First-principles data

r2SCAN gives berlinite (AlPO₄) in P3₁21, no. 152 a volume of 12.9 Å^3/atom. Measurements on AlPO4 (P3121) find a volume of 12.88 Å³/atom (298 K, diffraction). r2SCAN gives CuGe2O5 in P2/m a maximum local moment m_max of 0.64 μ_B, a μ_0M_s of 0.00 T and an energetic preference for ferromagnetism over the lowest-lying alternative ordering of -6 meV per magnetic atom. r2SCAN predicts that orthorhombic N5 P3 in Pna2₁, no. 33 has a ρ_calc of 2.94 g/cm^3, an energy above the convex hull of competing phases of 26 meV/atom and a cohesive energy per atom of 4.66 eV/atom. In experiments on N5 P3 (α), the density is 2.77 g/cm³. r2SCAN gives tetragonal Mn1 N2 Si1 in I4̄2d, no. 122 a magnetic moment of 0.00 μ_B/atom. r²SCAN+rVV10 predicts that BeP2 in I41/amd has a heat of formation of -0.34 eV/atom. r2SCAN predicts that the (10-13) surface of FeZnP2 in P63/mmc has a specific surface energy of 0.68 J m⁻². r²SCAN+rVV10 gives AgRuO(PO4) in Pnma a magnetic moment of 0.00 μ_B/atom. r2SCAN gives Y4MnN5 in Immm a volume of 13.7 Å^3/atom.